Calculated properties

At the r2SCAN level, Sn7C2Si5 [R3m] shows a volume of 24 Å³/atom.
According to PET-OMat-S (machine-learned potential), PtAs [P63/mmc] has a volume of 18 Å³/atom.
Experiment gives BaNaP (P-62m) a volume of 28.37 Å³/atom (diffraction). According to PBEsol, BaNaP [#216] has a volume of 32 Å³/atom.
According to r2SCAN, Ba₃Ge₂Si₂ [#71] (+2.25% isotropic strain within the (001) plane) has a volume of 30 Å³/atom.
According to r2SCAN, In4Al2P3As3 [P3m1] has a volume of 25 Å³/atom.
At the MS0 level, Ba2IrScO6 [Fm-3m] shows a volume of 14 Å³/atom.
According to PET-MAD-S 1.6+D3(BJ) (machine-learned potential), ZnHg₂MgTe₄ [#160] (ordering with R3m symmetry, 10% of pairs unlike) has a volume of 33 Å³/atom.
At the PBEsol level, Au₂Ca₄S [#11] shows a volume of 27 Å³/atom.
At the MACE-MPA-0 (machine-learned potential) level, Rh₆Mo₇ [#166] shows a volume of 15 Å³/atom.
At the PET-OMat-S (machine-learned potential) level, Cr₁₀W [#12] shows a volume of 12 Å³/atom.
At the PET-MAD-S 1.6 (machine-learned potential) level, Fr₂AsOF₅ [#107] (at 4.5 GPa) shows a volume of 18 Å³/atom.
According to PBEsol, Y4SeO2 [R-3m] (+0.5% biaxial strain in the (11-20) plane) has a volume of 19 Å³/atom.
At the PET-OMat-S (machine-learned potential) level, Al₆YBN₈ [#156] shows a volume of 11 Å³/atom.
At the r2SCAN level, Rb4Te3Se [Pm] (+1.5% biaxial strain in the (001) plane) shows a volume of 40 Å³/atom.
Measurements on Ag (Fm-3m) find a volume of 17.05 Å³/atom (293 K, diffraction). According to HSE06, metallic silver (Ag) [#225] has a volume of 18 Å³/atom.
At the SevenNet-l3i5 (machine-learned potential) level, NbCo8 [I4/mmm] shows a volume of 12 Å³/atom.
At the r2SCAN level, HgPbSeTe [#10] shows a volume of 29 Å³/atom.
According to PBEsol, AlCuSiTe₄ [#82] has a volume of 29 Å³/atom.
According to r2SCAN, AlPtYGe [#63] (-4.5% isotropic strain within the (001) plane) has a volume of 18 Å³/atom.
According to PBEsol, CdAl2O4 [Imma] (+3% biaxial strain in the (001) plane) has a volume of 11 Å³/atom.
At the r2SCAN level, In₄Ca₃O₉ [#155] shows a volume of 14 Å³/atom.
At the HSE06 level, In₃Ru [#136] (-1.6% [100] uniaxial strain) shows a volume of 22 Å³/atom.
At the r2SCAN level, YbKBr₃ [#221] (+0.75% isotropic strain within the (111) plane) shows a volume of 35 Å³/atom.
In experiments on SnS (Fm-3m) at ambient pressure, the volume is 24.39 Å³/atom (diffraction). According to PBEsol, rock-salt stannous sulfide (at 1.5 GPa) has a volume of 23 Å³/atom.
According to rev-vdW-DF2, iodotrifluoromethane (CIF₃) [#36] (+1.5% isotropic strain within the (010) plane) has a volume of 21 Å³/atom.
According to r2SCAN, Pt₄S [#114] (at 2.5 GPa) has a volume of 15 Å³/atom.
According to HSE06, AlIn₄P₄As [#160] has a volume of 25 Å³/atom.
According to r2SCAN, CuNiO2 [C2/c] has a volume of 10 Å³/atom.
At the r2SCAN+D3(BJ) level, C₄H₉NSe₃ [#19] shows a volume of 13 Å³/atom.
At the PBEsol+D3 level, Ga₂In₂Te₃Se₃ [#8] shows a volume of 28 Å³/atom.
At the PBEsol level, Al₃Au₃Zr₂Sc [#38] (+1% isotropic strain within the (001) plane) shows a volume of 18 Å³/atom.
At the MACE-MPA-0 (machine-learned potential) level, CoAg₂SiTe₄ [#121] shows a volume of 29 Å³/atom.